In the lab, PdS (P42/m) shows a formation enthalpy of -75 kJ/mol. According to LAK, vysotskite (PdS) (space group P42/m) has a formation energy of -0.47 eV/atom. According to revPBE+D3, Bi4Ce3Pd3 (space group I-43d) has a net magnetic moment of 0.00 μB/atom. At the r2SCAN+D4 level, Ge3V5 (space group I4/mcm) shows a spin moment of V of 0.98 μB. In experiments on CeP12Ru4 (Im-3), the optical gap is 0.2 eV (filled skutterudite, optical). At the HSE06 hybrid DFT level, filled skutterudite CeP12Ru4 (on the r2SCAN structure) shows a computed least direct gap of 0.37 eV. Experiment gives TiTe2 (P-3m1) a volume of 26.76 Å³/atom (diffraction). At the r2SCAN meta-GGA level, 1T-titanium ditelluride (space group P-3m1) shows a volume of 29.6 Å³/atom. According to PET-MAD, harmonic, on a structure that the potential relaxed and DFT didn't, stibnite (antimony trisulfide) (remark: without LO-TO splitting) has a highest zone-center phonon frequency of 335 cm-1. Measurements on GeO2 (P3121) find a band gap of 6.6 eV (hexagonal, quartz type). At the BEEF-vdW level, hexagonal germanium dioxide shows a computed band gap of 3.28 eV. When RbI (Fm-3m) is measured, the C44 is 2.78 GPa (on a single crystal). At the r2SCAN meta-GGA level, rock-salt rubidium iodide (space group Fm-3m) shows an elastic constant C33 of 27.6 GPa, an elastic constant C44 of 3.0 GPa and an elastic constant C66 of 3.0 GPa. According to HSEsol, chernovite (yttrium arsenate) has a computed least direct gap of 6.24 eV. As measured, NaNiO2 (C2/m) has a volume of 9.98 Å³/atom (diffraction). According to optB86b-vdW, monoclinic sodium nickel oxide has a volume of 9.9 Å³/atom. Experiment gives Cu4O3 (I41/amd) a volume of 12.09 Å³/atom (diffraction). At the LAK level, Cu4O3 (space group I41/amd) shows a volume of 12.5 Å³/atom. In the lab, Lu2O3 (Ia-3) shows a volume of 14.04 Å³/atom (diffraction). According to r2SCAN+D4, lutetium oxide (space group Ia-3) has a volume of 13.8 Å³/atom. As measured, Zr5Si3 (P63/mcm) has a formation enthalpy of -146.7 kcal/mol (298 K). At the optB88-vdW level, Mn5Si3-type Zr5Si3 (space group P63/mcm) shows a formation energy of -0.78 eV/atom. At the DFT (PBE) level, cubic Laves phase HfV2 shows a net magnetic moment of 0.00 μB/atom. According to r2SCAN+D3, B2 TiNi (space group Pm-3m) has a spin moment of Ti of 0.00 μB and a spin moment of Ni of 0.00 μB. In the lab, Sc2O3 (Ia-3) shows a shear modulus of 90.52 GPa (sonic resonance), a Young's modulus of 225 GPa (ceramic) and a Poisson's ratio of 0.288 (polycrystal, 99.8% dense, ultrasonic pulse-echo). According to DFT (PBEsol), cubic scandium oxide (space group Ia-3) has an isotropic shear modulus of 83.3 GPa, an isotropic Young's modulus of 216 GPa, an isotropic Poisson's ratio of 0.299, an elastic constant C11 of 280 GPa, an elastic constant C12 of 129 GPa and an elastic constant C13 of 129 GPa. Experiment gives LaVI5O16 (P21/c) a volume of 15.52 Å³/atom (293 K, diffraction). According to BLYP, LaVI5O16 (space group P21/c) has a volume of 17.2 Å³/atom. According to optB86b-vdW, CeP2S7Tl2 (space group P21/c) has a formation energy of -0.77 eV/atom. Experimentally, Br5Pb2Rb (I4/mcm) has a = 8.43, c = 14.5 Å (K3_4). According to r2SCAN meta-GGA, Br5Pb2Rb (space group I4/mcm) has a lattice constant a of 8.485 Å and a lattice constant c of 14.864 Å. In experiments on RbCaF3 (Pm-3m), the volume is 17.56 Å³/atom (diffraction). According to LAK, RbCaF3 (space group Pm-3m) has a volume of 17.5 Å³/atom. When CsSCN (Pnma) is measured, the formation enthalpy is -0.542 eV/atom (298 K, thiocyanate). According to r2SCAN+D3, cesium thiocyanate (space group Pnma) has a formation energy of -0.57 eV/atom. As measured, ZnCO3 (R-3c) has a volume of 9.39 Å³/atom (diffraction). According to r2SCAN meta-GGA, calcite-type zinc carbonate has a volume of 9.3 Å³/atom. When B8Cd12Ge17O58 (P-4) is measured, a = 14.928, c = 4.697 Å (293 K, diffraction). According to r2SCANh, B8Cd12Ge17O58 (space group P-4) has a lattice constant a of 14.929 Å and a lattice constant c of 4.693 Å. Measurements on Be2SiO4 (R-3) find a formation enthalpy of -3.1823 eV/atom (298.15 K). According to RPBE, phenacite (beryllium silicate) has a formation energy of -2.60 eV/atom. At the vdW-DF2 level, CsOs2O6 (space group Fd-3m) shows a volume of 15.7 Å³/atom. According to DFT (PBE), L12 Rh3Zr (space group Pm-3m) has an isotropic shear modulus of 113 GPa, an isotropic Young's modulus of 287 GPa, an isotropic Poisson's ratio of 0.275, an elastic constant C11 of 318 GPa, an elastic constant C12 of 160 GPa and an elastic constant C13 of 160 GPa. As measured, CaSe (Fm-3m) has a smallest direct gap of 4.9 eV (at an unstated temperature). At the CAM-B3LYP level, rock-salt calcium selenide (space group Fm-3m) (on the r2SCAN+rVV10 structure) shows a computed least direct gap of 6.94 eV. According to DFT-LDA, C2LuNi (space group Amm2) has a volume of 10.9 Å³/atom. As measured, AlGeNa (P4/nmm) has a volume of 21.46 Å³/atom (diffraction). At the rev-vdW-DF2 level, AlGeNa (space group P4/nmm) shows a volume of 21.3 Å³/atom. According to r2SCAN-L, B2 CoAl (space group Pm-3m) has a volume of 11.3 Å³/atom. According to rVV10, Na2Ti3O7 (space group P21/m) has a lattice constant a of 8.619 Å, a lattice constant b of 3.816 Å, a lattice constant c of 9.241 Å and a cell angle β of 101.80 degrees. Experimentally, SrS (Fm-3m) has a zone-centre TO phonon of 194 cm⁻¹ (NaCl type). According to r2SCAN meta-GGA, rock-salt SrS (space group Fm-3m) (remark: without LO-TO splitting) has a highest zone-center phonon frequency of 184 cm-1.